Simulation summary

When ordered Na0.5Li0.5AsSe2 (Cm) is calculated with GGA-PBEsol, the directional harmonic mean hole mass ⟨1/m_h*⟩⁻¹ is 0.423 m₀.

When AlIn3SbP3 (R3m) is calculated with MACE-MPA-0 (machine-learned potential), the elastic constant C44 is 23.50 GPa.

When AsGa2In2N3 (Pmm2) is calculated with GGA-PBEsol, the mean atomic volume is 15.8 Å^3/atom.

When CGeMg4 (P4/mmm) is calculated with GGA-PBE (remark: doubtful: the cell is unstable against strain in DFT), the shear modulus (VRH average) is 25.47 GPa, the isotropic Young's modulus in the Voigt–Reuss–Hill (VRH) scheme is 67.58 GPa, the elastic constant C11 is 126.2 GPa, the elastic constant C12 is 46.57 GPa, the elastic constant C13 is 18.61 GPa and the elastic constant C33 is 164.2 GPa.

When Cd3ZnSe2Te2 (P3m1) is calculated with GGA-PBEsol, the mean atomic volume is 29.9 Å^3/atom.

When Cd2HgS2Se (P3m1) is calculated with Stillinger-Weber (force field), the mean atomic volume is 25.8 Å^3/atom.

We ran MS2 on Ga2AlBAs4 (Pm) (+1.5% uniaxial strain along [100], other dimensions held) and found that its directional harmonic mean hole mass ⟨1/m_h*⟩⁻¹ is 0.164 m₀.

Experiment gives Ni3TeO6 (R3) a volume of 10.34 Å³/atom (diffraction). We ran GGA-PBEsol on trinickel tellurate (Ni3TeO6) (R3) (remark: not the ground state) and found that its mean atomic volume is 10.2 Å^3/atom.

We ran GGA-PBE on intermetallic Fe4Pt3Pd (Cmmm) (-0.5% biaxial strain in the (010) plane) and found that its calculated VBM–CBM gap is 0.00 eV.

When rutile stannic oxide (+2.4% biaxial strain in the (110) plane) is calculated with LAK, the E_strain is 21.71 meV atom⁻¹ and the avg. in-plane stress (+ = tension) is 11.71 GPa.

We ran GGA-PBEsol on ordered Ba0.5Sr0.5HfO3 (P4/mmm) (+3.6% shear strain between [110] and [001]) and found that its effective mass of electrons is 0.46 m₀.

When ordered NiSi0.25Ge0.75 (Pm) (+3% biaxial strain in the (001) plane) is calculated with r2SCAN meta-GGA, the electronic DOS in a window of about ±0.2 eV centered on the Fermi energy is 0.274 states/eV per atom.

Experimentally, In0.5Ga0.5N (alloy, wurtzite, P63mc) has a band gap of 1.75 eV (film, 295 K, optical absorption). When ordered In0.5Ga0.5N (R3m) (-3.6% biaxial strain in the (0001) plane, other dimensions held) is calculated with GW (G0W0 from PBEsol), the calculated minimum direct band gap is 0.860 eV.

When C2MoSi (P6_3mc) (+1% biaxial strain in the (0001) plane) is calculated with MACE-MPA-0 (machine-learned potential), the E_strain is 2.022 meV atom⁻¹ and the avg. in-plane stress (+ = tension) is 2.741 GPa.

We ran GGA-PBEsol on AsMg3P (Pmm2) (+1.5% biaxial strain in the (010) plane) (remark: without LO-TO splitting) and found that its highest Γ-point phonon frequency is 355 cm-1.

When LiNbO2 (P63/mmc) is calculated with WC, the calculated VBM–CBM gap is 1.64 eV.

We ran GGA-PBEsol on intermetallic Co2PtNi (Cmmm) and found that its formation enthalpy is -0.01 eV per atom.

When the barium lead vanadium sulfide Ba3Pb3V4S16 (C2/m) is calculated with PET-OMat-S (machine-learned potential), the formation enthalpy is -0.99 eV per atom.

We ran GGA-PBEsol on Sc3GaAlN5 (Cm) and found that its cell length a is 10.22 Å, its cell parameter along the b axis is 3.087 Å, its c-axis length is 7.504 Å, its mass per unit volume is 4.863 g/cm3, its mean nearest-neighbor separation is 2.122 Å and its lattice parameter β (conventional cell) is 119.5 degrees.

When intermetallic Ni15Cu4Ga (P4/mmm) is calculated with GGA-PBE, the mean atomic volume is 11.1 Å^3/atom.

Measurements on unstrained ZnTe (sphalerite, F-43m) find an electronic permittivity of 7.28. When ZnTe (F-43m) (+3% biaxial strain in the (001) plane, other dimensions held) is calculated with PBE+D3(BJ) (remark: doubtful), the mean electronic dielectric constant ε_∞ is 9.161.

We ran LDA (VWN) on Co2PdPtCu4 (P4mm) and found that its electronic DOS in a window of about ±0.2 eV centered on the Fermi energy is 0.777 states/eV per atom, its DOS spin polarization near E_F is -52.34 % and its largest single-site spin moment (m_max) is 1.774 μ_B.

When the barium cobalt arsenide BaCo2As2 (I4/mmm) (at 20 GPa) is calculated with TPSS, the mean atomic volume is 16.2 Å^3/atom.

We ran GGA-PBEsol on GaAl3Sb2As2 (R3m) and found that its elastic constant C44 is 29.08 GPa, its Hill-averaged Poisson ratio is 0.273, its empirical Vickers hardness estimate is 4.798 GPa, its speed of sound (longitudinal, polycrystalline) is 4.843 km/s, its polycrystalline shear wave velocity is 2.707 km/s and its θ_D from elastic constants is 302.7 K.

In experiments on Zr (Im-3m), the volume is 23.72 Å³/atom (diffraction). We ran PET-MAD-S 1.6 (machine-learned potential) on body-centered cubic zirconium and found that its mean atomic volume is 23.2 Å^3/atom.

We ran PET-OMAD-S (machine-learned potential) on In3AsSb2 (I-4m2) and found that its formation enthalpy is -0.10 eV per atom.

We ran GGA-PBE on the cadmium zinc vanadium oxide CdZnV2O7 (C2) and found that its calculated VBM–CBM gap is 2.31 eV.

When C2SiV (P6_3mc) is calculated with SCAN, the electronic DOS in a window of about ±0.2 eV centered on the Fermi energy is 0.463 states/eV per atom.

When ordered Ga0.5Al1.5O3 (R32) is calculated with SevenNet-0+D3(BJ) (machine-learned potential), the ΔE relative to the R3 configuration is 6.654 meV atom⁻¹.

When the hafnium tin oxide Hf3SnO8 (C222) is calculated with r2SCAN meta-GGA, the effective mass of electrons is 0.76 m₀.

When Ba3CdOP2 (P4/mmm) is calculated with SevenNet-l3i5 (machine-learned potential), the shear modulus (VRH average) is 13.12 GPa, the isotropic Young's modulus in the Voigt–Reuss–Hill (VRH) scheme is 34.45 GPa, the elastic constant C11 is 45.65 GPa, the elastic constant C12 is 18.12 GPa, the elastic constant C13 is 16.24 GPa and the elastic constant C33 is 95.67 GPa.

We ran HSE06@PBE on Ga2Ge2O5 (P-3m1) (at 1 GPa) and found that its calculated minimum direct band gap is 1.851 eV.